Computed values

InLa6Zn in I4/mmm / DFT-PBEsol / mean atomic volume: 30.8 Å³ per atom
michenerite (BiPdTe) / PET-MAD-S 1.6 (machine-learned potential) / mean atomic volume: 25.4 Å³ per atom
CoFe2NiPt2 in P4mm / DFT-r2SCAN / mean atomic volume: 12.9 Å³ per atom
Al2AsB2Sb3 in Cm / r2SCAN+rVV10 / mean atomic volume: 22.0 Å³ per atom
DyTi2In3Ga in Fmm2 / PET-OMat-S (machine-learned potential) / mean atomic volume: 20.9 Å³ per atom
Bi2HfO6Sr in R3 / MACE-MPA-0 (machine-learned potential) / mean atomic volume: 16.1 Å³ per atom
At2Sn in C2/m / r2SCAN+rVV10 / mean atomic volume: 42.9 Å³ per atom
BaSrTe2 in R3m / DFT-HSE06 / mean atomic volume: 40.6 Å³ per atom
CsBr2 in C2/m / r2SCAN+D3(BJ)-ATM+SOC / mean atomic volume: 45.8 Å³ per atom
AgC2K in P4/mmm / DFT-r2SCAN / mean atomic volume: 23.9 Å³ per atom
HfSe3TeV in Pm / rev-vdW-DF2 (remark: doubtful: the cell isn't fully relaxed) / mean atomic volume: 23.5 Å³ per atom
GeHfMo in Pnma / SevenNet-0 (machine-learned potential) / mean atomic volume: 17.4 Å³ per atom
Bi2CoY6 in P-62m / DFT-PBEsol / mean atomic volume: 26.6 Å³ per atom
cubic perovskite O3SiSr / DFT-PBEsol / mean atomic volume: 9.8 Å³ per atom [expt.: O3SiSr (C2/c): volume 14.87 Å³/atom (293 K, diffraction)]
MoN2Na4S2 in P-1 / DFT-HSE06 / mean atomic volume: 20.5 Å³ per atom
HgSe2Zn in I-42d / DFT-r2SCAN / mean atomic volume: 25.8 Å³ per atom
Cu2Mg8Ni5Pd in P2/m / MACE-MPA-0 (machine-learned potential) / mean atomic volume: 14.8 Å³ per atom
HfB12 in Fm-3m / DFT (LDA) / mean atomic volume: 7.4 Å³ per atom
Ta2NiRh3 in C2 / optPBE-vdW / mean atomic volume: 15.1 Å³ per atom
InSc3Zn2 in P4/mmm / DFT-r2SCAN / mean atomic volume: 19.7 Å³ per atom
AlAsGa2Se3 in Cm / PET-OMAD-S (machine-learned potential) / mean atomic volume: 24.1 Å³ per atom
CdPb2Se3 in P-3m1 / DFT-HSE06 / mean atomic volume: 27.1 Å³ per atom
Bi2CdSr2 in Cmc21 / DFT-r2SCAN / mean atomic volume: 35.7 Å³ per atom
Heusler HfPd2Sn in Fm-3m / PET-OMat-S (machine-learned potential) / mean atomic volume: 18.0 Å³ per atom
CuHf5Te2Ti in Amm2 / DFT-PBEsol / mean atomic volume: 19.7 Å³ per atom
As2CoCr in Pmn21 / MACE-MPA-0 (machine-learned potential) / mean atomic volume: 14.4 Å³ per atom
Ca2MgPAs in Cmc21 / r2SCAN+rVV10 / mean atomic volume: 24.2 Å³ per atom
CuK2Na2PdS4 in Cm / PET-OMAD-S (machine-learned potential) / mean atomic volume: 21.7 Å³ per atom
BrCs2I5U in I4mm / DFT-r2SCAN / mean atomic volume: 47.3 Å³ per atom
ScNi8P2 in C2/m / DFT-r2SCAN / mean atomic volume: 11.6 Å³ per atom
Sc2ZrTi3Nb2C8 in C2/m / DFT-HSE06 / mean atomic volume: 11.1 Å³ per atom
STe5Zn6 in P31m / DFT-r2SCAN / mean atomic volume: 26.9 Å³ per atom